Calculated properties

Formula, Space group, System, Method, Remark, Result, experimental value
Al5GaP5As, Cm, at 2 GPa, GFN1-xTB (tight binding), -, cell volume per atom 21.0 Å3/atom, -
Zn3SSeTe, Cm, -, DFT-PBEsol, -, Debye temperature Θ_D from the average sound velocity 273.8 K, -
Zr5Nb3, P4/mmm, -, DFT-PBEsol, -, average DOS within approximately ±0.2 eV of the Fermi level 1.752 states/eV per atom; Hill shear modulus 20.37 GPa; Hill Young's modulus E_H 57.67 GPa; C11 138.7 GPa; C12 100.5 GPa; C13 101.9 GPa, -
Cu2Na, Fd-3m, -, PET-MAD-S 1.6 (machine-learned potential), -, compression modulus 66 GPa, -
SrCaMgTe3, C2/c, -, CAM-B3LYP, -, lowest zone-centre optic mode frequency (negative when imaginary) -110.4 cm-1, -
AgRhS2, P-3m1, -, r²SCAN+D3(BJ)-ATM, -, m_e* 0.24 m₀, -
ordered Mg0.75Zn0.25Se, P-43m, -, DFT-PBEsol, -, cell volume per atom 25.2 Å3/atom, -
CuPdLaCa, Amm2, -, DFT (r2SCAN), -, unit-cell parameter a 4.394 Å; cell length b 4.058 Å; length of lattice vector c 11.01 Å; D_calc 5.906 g/cc; mean NN distance 2.887 Å, -
SnLiCsBr4Cl2, C2, -3% biaxial strain in the (001) plane, DFT (r2SCAN), -, cell volume per atom 34.7 Å3/atom, -
AuPdCuLa, Pmmm, -, DFT-PBEsol, -, formation energy per atom -0.30 eV/atom, -
RbCO3, R-3c, -2.4% biaxial strain in the (11-20) plane, DFT (r2SCAN), -, energy relative to the unstrained structure 1.505 meV atom⁻¹; half-trace of the in-plane stress tensor (compression negative) -0.518 GPa, -
ordered MgS0.5Se0.5, R-3m, -0.5% biaxial strain in the (0001) plane, GW (G0W0@PBE), -, calculated VBM–CBM gap 3.26 eV, -
H5NCl2, Imm2, at 2 GPa, DFT (LDA), -, lowest zone-centre optic mode frequency (negative when imaginary) 107.9 cm-1, -
CuPtW, P4/nmm, +2% biaxial strain in the (110) plane, HISS+SOC, -, cell volume per atom 14.4 Å3/atom, -
PdCu3, Pmm2, -, optB88-vdW, -, cell volume per atom 12.9 Å3/atom, PdCu3 (P4/mmm): volume = 12.50 Å³/atom (diffraction)
GaV2Ta, P4/mmm, -, hybrid DFT (HSE06), without LO-TO splitting, highest-frequency Γ mode without LO–TO splitting 283 cm-1, -
Ru2V, Immm, +0.8% biaxial strain in the (100) plane, DFT-PBEsol, -, lowest zone-centre optic mode frequency (negative when imaginary) 84.52 cm-1, -
YPtAs, P63mc, -, DFT-PBEsol, -, lowest zone-centre optic mode frequency (negative when imaginary) 68.02 cm-1, -
Bi2O2Te, I4/mmm, +1.6% biaxial strain in the (001) plane, hybrid DFT (HSE06), -, cell volume per atom 20.5 Å3/atom, -
Ta3V2, R-3m, -, DFT-PBEsol, -, lowest zone-centre optic mode frequency (negative when imaginary) 117.0 cm-1; 300 K lattice-scattering resistivity in the basal plane 29.95 micro-ohm cm; c-axis resistivity due to electron-phonon scattering at 300 K 25.39 micro-ohm cm; total EPC strength λ 0.981; 300 K electron mean free path 2.252 nm, -
AlTi2N MAX phase, -, +2.25% shear strain between [0001] and [11-20], DFT-PBEsol, -, average DOS within approximately ±0.2 eV of the Fermi level 0.456 states/eV per atom; energy relative to the unstrained structure 2.746 meV atom⁻¹; σ_shear 3.046 GPa, -
Pb7Si3C4, R3m, -, rev-vdW-DF2, -, average DOS within approximately ±0.4 eV of the Fermi level 0.364 states/eV per atom, -
PtMgTe, F-43m, -, DFT-PBEsol, -, formation energy per atom -0.65 eV/atom, -
CuIr3, Cmmm, +1.2% uniaxial strain along [100], LDA+SOC, -, average DOS within approximately ±0.2 eV of the Fermi level 1.397 states/eV per atom; mean Fermi speed 2.857 10⁵ m/s, -